Q: What does PBE give for rhombohedral ScInO₃ (R3c, No. 161)?
A: The theoretical min. direct gap is 2.693 eV.

Task: estimate the rigid-ion Morse (force field) result for cubic Mg₂GeO₄ (magnesium orthogermanate) (Fd3̄m, No. 227).
Answer: atomic volume 10 Å³ per atom
In the lab, Mg2GeO4 (Fd-3m) shows a volume of 10.01 Å³/atom (diffraction).

Q: What does SCAN give for hexagonal MnS (manganese monosulfide) (P6₃/mmc, No. 194) (under uniaxial strain of -1.6% in the [112̄0] direction)?
A: The maximum site-projected spin moment is 4.206 μ_B.
Measurements on unstrained MnS (α, Fm-3m) find an ordered moment of 5 μB (for Mn, low temperature, neutron diffraction).

Q: What does PBE give for NbZrO4 (P-4m2) (+2.4% biaxial strain in the (001) plane, other dimensions held) (remark: doubtful: the average over energy may be far from the value at the Fermi level itself, and can even change the other way)?
A: The D(E) averaged from about 0.2 eV below to about 0.2 eV above EF is 0.648 states/eV per atom.

Task: estimate the PBE result for monoclinic SnSSe (Cc, No. 9) (under uniaxial strain of +1.6% in the [010] direction).
Answer: harmonic average of the effective mass of holes over crystal directions 0.974 m_0

Q: What does r2SCAN give for hexagonal Pd₂CoNiGe₂ (P6̄m2, No. 187) (remark: doubtful: it includes the strain energy of another functional's geometry)?
A: The enthalpy of formation is -0.2 eV atom⁻¹.

Task: estimate the PBEsol result for orthorhombic Na₄Cr₄PAs₃ (Pmm2, No. 25) (under uniaxial strain of +0.8% in the [001] direction).
Answer: net magnetic moment μ 0.7 μ_B/atom

Q: What does PBEsol give for orthorhombic Mn₂PtNi₅ (Cmmm, No. 65) (ε = +2% along [100], all other strain components zero)?
A: The D(E) averaged from about 0.2 eV below to about 0.2 eV above EF is 1.045 states/eV per atom, the spin polarization around the Fermi energy is 8.17 %, the maximum site-projected spin moment is 3.220 μ_B, the elastic strain energy is 3.830 meV atom⁻¹ and the uniaxial stress (tension positive) is 5.580 GPa.

Task: estimate the r2SCAN result for monoclinic ZrTi₃Si₂Ge₂ (Pm, No. 6).
Answer: D(E) averaged from about 0.2 eV below to about 0.2 eV above EF 0.289 states/eV per atom

Task: estimate the PET-MAD-S 1.6 (machine-learned potential) result for hexagonal LuOs₃B₂ (P6/mmm, No. 191) (-0.8% (101̄0) biaxial strain).
Answer: atomic volume 13 Å³ per atom
Experimentally, unstrained LuOs3B2 (P6/mmm) has a volume of 13.16 Å³/atom (diffraction).

Task: estimate the B3LYP result for LiInTe2 (P3m1) (+2.25% biaxial strain in the (0001) plane).
Answer: theoretical min. direct gap 0.856 eV
Experiment gives unstrained LiInTe2 (chalcopyrite, I-42d) a band gap of 1.46 eV.

Task: estimate the PBE+D3(BJ) result for monoclinic Bi₂Sb₂S₃Te₃ (C2/m, No. 12).
Answer: atomic volume 29 Å³ per atom

Task: estimate the PBEsol result for a nanosheet of Ge₂P₂Te (in-plane strain: -2.4%, biaxial).
Answer: lowest zone-center optical phonon frequency (negative if imaginary) 11.93 cm⁻¹

Q: What does PBEsol give for tetragonal LuNbS₄ (I4̄m2, No. 119) (pressure: 3 GPa) (remark: doubtful)?
A: The D(E) averaged from about 0.2 eV below to about 0.2 eV above EF is 0.158 states/eV per atom.

Task: estimate the r2SCAN result for trigonal AlInGa₂O₆ (P3̄m1, No. 164).
Answer: theoretical min. direct gap 2.604 eV

Task: estimate the PBE result for Te (Pm-3m) (+2% biaxial strain in the (001) plane).
Answer: D(E) averaged from about 0.2 eV below to about 0.2 eV above EF 0.601 states/eV per atom, average Fermi velocity 14.67 10⁵ m/s and mean in-plane stress (negative in compression) 1.999 GPa